| crystal | space group | measured | theory | result |
|---|---|---|---|---|
| cubic La$_{2}$O$_{3}$ | - | density 5.898 g/cm³ (cubic) | r²SCAN+U | mass density 5.87 g/cm^3 |
| rock-salt SrO | Fm$\bar{3}$m | density 5.1 g/cm³ (cubic, 298 K), cohesive energy 5.18 eV per atom (with the zero-point motion left in, extrapolated to 0 K, from enthalpies of formation and atomisation) | r²SCAN+rVV10 | mass density 5.07 g/cm^3; energy relative to competing phases -847 meV per atom; E$_{coh}$ per atom 5.44 eV atom⁻¹ |